Computed values

[HISS] tetragonal uranium nitride chloride (UNCl) [P4/nmm]: magnetic moment per atom = 0.67 Bohr magnetons per atom
[r2SCAN+rVV10] (11-20) rhombohedral CuPt2Co surface [R3m], 8.0 Å thick layer (remark: doubtful: it includes the strain energy of another functional's geometry): surface energy σ = 2.43 J/m2
[N12] tetragonal SnTi2 [I4/mmm]: N(E) within ~0.4 eV of E_F = 1.082 states/eV per atom
[PBEsol] cubic IrMgNaH6 [F-43m], v_H^{0}, 36-site supercell: net spin magnetization integrated over the cell = 1 μ_B, max. atomic spin moment m_s = 0.320 μ_B
[r2SCAN] trigonal tellurium (Te) [P3121]: a-axis length = 4.605 Å, c = 5.911 Å [measured: a = 4.451, c = 5.926 Å (trigonal chain structure, x-ray diffraction)]
[r2SCAN+D3(BJ)-ATM] orthorhombic Mg2SrO3 [Immm]: average volume per atom = 12.1 Å^3/atom
[HSE06] trigonal SnPb5Se6 [P-3m1]: theoretical maximum gap around the Fermi energy = 0.613 eV, theoretical highest occupied to lowest unoccupied eigenvalue gap = 0.613 eV
[TM] zirconium monosulfide (ZrS), (100) film, thickness ≈ 9 Å, O substituted for the outermost S: work function = 3.26 eV
[mTASK] columbite titanium(IV) oxide, La_Ti, substitution level 1/8: net spin magnetization integrated over the cell = 1 μ_B, max. atomic spin moment m_s = 0.397 μ_B
[HSE06] trigonal Al3GaN3As [P3m1], v_As^{0}, 32-atom cell, μ_i = μ_i(pure element) (remark: doubtful: it includes the strain energy of another functional's geometry): formation energy E_f = -0.29 eV
[HSE12] monoclinic ordered SnSSe0.5Te0.5 [Pm]: theoretical E_g (direct) = 0.780 eV
[WC] Cu3P [P63cm]: N(E) within ~0.4 eV of E_F = 0.158 states/eV per atom
[MACE-MPA-0 (machine-learned potential)] TiSn2Pt2Se10 [P3m1], Sb substituting for Pt (site 1 of 2), 1 in 6 (remark: doubtful: it includes the strain energy of another functional's geometry): ΔE_sub = 0.71 eV
[HSE06] trigonal Ni2ScB [P3212], Ag_Ni, substitution level 1/18: theoretical highest occupied to lowest unoccupied eigenvalue gap = 0.000 eV
[AM05] hexagonal Ag3Au2La3 [P-62m], H_i^{0}, 24-site supercell: N(E) within ~0.4 eV of E_F = 0.711 states/eV per atom
[WC] Sn2GeSi [P21/m], (010) surface, 4.3 Å film, hydrogen-capped: electron affinity χ = 3.01 eV
[TASK] trigonal InAuY [P31m], v_Y^{0}, 27-site supercell: N(E) within ~0.4 eV of E_F = 0.412 states/eV per atom
[HSEsol] monoclinic BiSc5Te4 [C2/m], Se_Te (site 1 of 2), substitution level 1/12: N(E) within ~0.4 eV of E_F = 0.443 states/eV per atom
[HSE06] Zr4GeSi [P4/mcc], (101) surface, 8.3 Å film: N(E) within ~0.2 eV of E_F = 0.497 states/eV per atom
[LDA] triclinic Mg2Ba2Sb3 [P-1], H_i^{0}, 28-site supercell: theoretical highest occupied to lowest unoccupied eigenvalue gap = 0.000 eV
[HSE12s] double perovskite MnCoY2O6: magnetic moment per atom = 0.60 Bohr magnetons per atom
[mBEEF] trigonal CrRbS2O8 [P-3], Te_S, substitution level 1/6: theoretical maximum gap around the Fermi energy = 2.518 eV, theoretical highest occupied to lowest unoccupied eigenvalue gap = 2.518 eV
[HSE03] ScZr4In5 [P4/mmm], (110) surface, 8.8 Å film: N(E) within ~0.2 eV of E_F = 0.852 states/eV per atom
[HSE06] monoclinic Ge2BiSbSe5 [Cm], v_Sb^{0}, 36-site supercell: theoretical maximum gap around the Fermi energy = 0.433 eV, theoretical highest occupied to lowest unoccupied eigenvalue gap = 0.000 eV
[SOGGA] tetragonal SnNiPd6 [P4/mmm]: formation energy from the elements = -0.24 eV/atom
[HSE06] tetragonal MoTi2 [I4/mmm]: theoretical band-gap energy = 0.00 eV
[PBEsol] tetragonal HfCs2Br5I [I4mm]: average volume per atom = 36.4 Å^3/atom
[HSE06] Ba2CaWO6 [C2/m], (010) surface, 5.9 Å film: valence band maximum below the vacuum level = 5.78 eV
[PBEsol] In3AlAs2Sb2 [P3m1]: formation energy from the elements = -0.12 eV/atom
[r2SCAN] orthorhombic Pb6Te3Se2S [Pmm2]: formation energy from the elements = -0.57 eV/atom
[HISS] tetragonal Ga4CuRh3La2 [P-4m2], Pt_Rh (4-fold site), 16.7% Pt substitution: N(E) within ~0.4 eV of E_F = 0.554 states/eV per atom
[HSE06+D3(BJ)] Ni5AlSe2 [I4/mmm], sheet, 2 layers: theoretical band-gap energy = 0.00 eV